Simulation summary

* ordered Sc$_{0.5}$Ga$_{0.5}$N in P4/nmm: PBEsol calculated smallest valence-to-conduction band gap at the same k-point 0.313 eV
* ZnZrSc$_{2}$ in P4/mmm: r²SCAN formation energy from the elements -0.21 eV per atom
* Pt5Cu in Cmmm: LDA calculated band gap E$_{g}$ 0.00 eV
* Cu$_{2}$BaGeS$_{4}$ in P3$_{1}$21, +0.8% biaxial strain in the (0001) plane: revPBE0 calculated smallest valence-to-conduction band gap at the same k-point 3.187 eV [experiment: unstrained Cu2BaGeS4 (P3121): band gap 2.47 eV (powder)]